Calculated properties

Within PET-OMat-S (machine-learned potential), HfCu2 (space group #191) (+1.5% isotropic strain within the (0001) plane) is found to have an energy relative to the unstrained cell of 2.883 meV/atom and a mean in-plane stress, positive in tension of 2.090 GPa. RbY2AgS4 (space group #187) was studied in rSCAN, where its volume equals 24.4 Å³/atom. Within HSE, Ta2VC3 (space group #164) is found to have a volume of 10.3 Å³/atom. Within r²SCAN, LiSiNO (space group Pmmn) is found to have a volume of 7.5 Å³/atom. Li2PdGa (space group #216) was studied in r²SCAN, where its density of states within about 0.2 eV of the Fermi level equals 0.346 states/eV per atom and its mean Fermi velocity equals 8.985 10⁵ m/s. CsYIn2Br6 (space group #146) was studied in HISS, where its bulk modulus equals 12 GPa. Within r²SCAN, scandium aluminate (space group #167) is found to have a volume of 9.4 Å³/atom. Experimentally, ScAlO3 (Pnma) has a volume of 9.30 Å³/atom (293 K, diffraction). ordered ZrS0.5SeTe0.5 (space group #156) was studied in DFT-LDA, where its density of states within about 0.2 eV of the Fermi level equals 0.238 states/eV per atom. InGaAsBi (space group #115) was studied in GGA-PBEsol, where its volume equals 29.8 Å³/atom. Within r2SCAN+rVV10, VCr3Se3S3 (space group P1) (remark: not the ground state; doubtful) is found to have an electron effective mass of 1.78 m_e. Within PET-OMAD-S (machine-learned potential), YAgAs (space group P63/mmc) is found to have a volume of 20.5 Å³/atom. ordered Sn0.375Ge0.375Si0.25 (space group #156) was studied in SCAN+rVV10, where its volume equals 26.0 Å³/atom.